Computed values

[PBEsol] cubic GaIrZrMg (space group No. 216) (remark: doubtful): static k value = 36
[PBEsol] monoclinic AlGaS₂Se (space group No. 8): static k value = 9
[BLYP] cubic Ba₃GeO₅ (space group No. 215): static k value = 21
[r2SCAN+D3(BJ)] monoclinic NbAlO₄ (space group No. 13): static k value = 22; vs measured: NbAlO4 (C2/m): static permittivity = 12 (ceramic, microwave frequency)
[r2SCAN] rhombohedral ScY₃O₆ (space group No. 148): static k value = 13
[PBEsol] Na3YO3 (space group Pm-3m): static k value = 13
[PBEsol] SrCa2Se3 (space group P-3m1): static k value = 12
[r2SCAN] K2Li2TiSe4 (space group C222), +1.5% shear strain between [100] and [001]: static k value = 11
[PBEsol] M-type LuTaO4 (space group C2/c), -1.5% uniaxial strain along [001]: static k value = 20; vs measured: unstrained LuTaO4 (M'-type fergusonite, P2/a, P2/c): static permittivity = 16.2 (ceramic, 300 K, infrared reflectivity fit)
[N12] tetragonal BaNaSeF (space group No. 129): static k value = 12
[PBEsol] orthorhombic Pt₃Ti₃GeSi₂ (space group No. 44) (remark: doubtful): static k value = 23
[r2SCAN+D3(BJ)] LiNbO3-type TiMgO₃ (space group No. 161): static k value = 22; vs measured: TiMgO3 (R-3): static permittivity = 17
[r2SCAN] triclinic InTlBr₂Cl (space group No. 1): static k value = 16
[PBEsol] triclinic PbCuAsO₄ (space group No. 2), +1.5% biaxial strain in (001), no Poisson relaxation: static k value = 14
[PBEsol] Mg2Cd2Se3Te (space group Pm) (remark: doubtful): static k value = 9
[PBEsol] PbSWO6 (space group P3): static k value = 18